Simulation summary

compound  symmetry  case  method  calculated band gap [eV]  observed
rhombohedral BN  -  2D slab, 2-layer slab  HSE06@PBE  5.72  BN (R3m): optical gap 6.15 eV (film, 1 layer, 4 K, deep-UV reflectance contrast)
BiSbTe<sub>3</sub>  R3m  2D slab, 3-layer slab  DFT (LDA)  0.41  -
Ca4SnPbO8  P2/m  -  HSE06@PBE  3.13  -
PbBrI  R3m  2D slab, 3-layer slab  rev-vdW-DF2  2.29  -